NaSc(HPO4)2 (Cc): calculated and measured properties

Volume. In the lab it is 11.67 Å³/atom (293 K, diffraction). Calculations give 11.59 Å³/atom with r²SCAN.